| Formula | Symmetry | System | experiment | Method | Remark | Result |
|---|---|---|---|---|---|---|
| ScCuSe2 | P3m1, No. 156 | point defect As(Se) (3-fold site), 1 in 18 | - | r2SCAN+rVV10+SOC | - | theoretical widest gap in the density of states around EF 0.714 eV; theoretical ε(lowest unoccupied) − ε(highest occupied) 0.000 eV |
| InS | Pnnm | Ir substituting for S, 1 in 16 | undoped InS (orthorhombic, Pnnm): band gap = 1.9 eV | vdW-DF | - | theoretical widest gap in the density of states around EF 0.983 eV; theoretical ε(lowest unoccupied) − ε(highest occupied) 0.000 eV |
| KTeOF3 | P2_1, No. 4 | point defect V(F)× (site 1 of 3), 24-atom cell | - | HSE06 | - | theoretical widest gap in the density of states around EF 3.059 eV; theoretical ε(lowest unoccupied) − ε(highest occupied) 2.116 eV; total spin magnetic moment of the cell 1 μB |
| Sr2AgAuO4 | C2/m, No. 12 | point defect F(i)×, 24-atom cell | - | B3LYP | doubtful: the moment doesn't fit the electron count, so bands are partly filled on this k-mesh | theoretical widest gap in the density of states around EF 1.952 eV; theoretical ε(lowest unoccupied) − ε(highest occupied) 0.000 eV; total spin magnetic moment of the cell 0.750 μB; maximum spin magnetic moment on a single atom 0.099 μB |
| Sc4N2Te3 | Pnma, No. 62 | point defect Ca(Sc) (9-fold site), 1 in 16 | - | HSE06 | - | theoretical widest gap in the density of states around EF 1.679 eV; theoretical ε(lowest unoccupied) − ε(highest occupied) 0.000 eV |
| Cd3Zn3Se5Te | Cm, No. 8 | point defect V(Cd)× (site 2 of 3), 36-atom cell | - | HSE06 | doubtful: the run may have ended in a false, metastable or unconverged electronic or spin state | theoretical widest gap in the density of states around EF 1.661 eV; theoretical ε(lowest unoccupied) − ε(highest occupied) 0.000 eV |
| Tl3CO3F | P6_3/m, No. 176 | - | - | PBEsol | - | theoretical widest gap in the density of states around EF 2.449 eV; theoretical ε(lowest unoccupied) − ε(highest occupied) 2.449 eV |
| H6AlO4I | C2/c | S substituting for I, 1 in 4 | - | HSE06 | - | theoretical widest gap in the density of states around EF 2.868 eV; theoretical ε(lowest unoccupied) − ε(highest occupied) 2.090 eV; total spin magnetic moment of the cell 1 μB; maximum spin magnetic moment on a single atom 0.603 μB |
| LiNbO3 | Pm, No. 6 | - | LiNbO3 (R3c): band gap = 4.19 eV (ultraviolet reflectivity) | HSE06 | - | theoretical widest gap in the density of states around EF 3.400 eV; theoretical ε(lowest unoccupied) − ε(highest occupied) 3.400 eV |
| Sr2SnO4 | Cmce, No. 64 | point defect Ag(Sr), 1 in 8 | undoped Sr2SnO4 (Cmce): optical gap = 4.6 eV (roughly, at an unstated temperature, by optical absorption) | HSE06 | - | theoretical widest gap in the density of states around EF 2.220 eV; theoretical ε(lowest unoccupied) − ε(highest occupied) 1.698 eV; total spin magnetic moment of the cell 1 μB; maximum spin magnetic moment on a single atom 0.368 μB |
| ZnGeO3 ilmenite | - | - | - | PBEsol0 | - | theoretical widest gap in the density of states around EF 5.006 eV; theoretical ε(lowest unoccupied) − ε(highest occupied) 5.006 eV |
| CdI2-type SiS2 | - | point defect Ni(Si), 1 in 9 | - | TASK | - | theoretical widest gap in the density of states around EF 1.316 eV; theoretical ε(lowest unoccupied) − ε(highest occupied) 1.316 eV |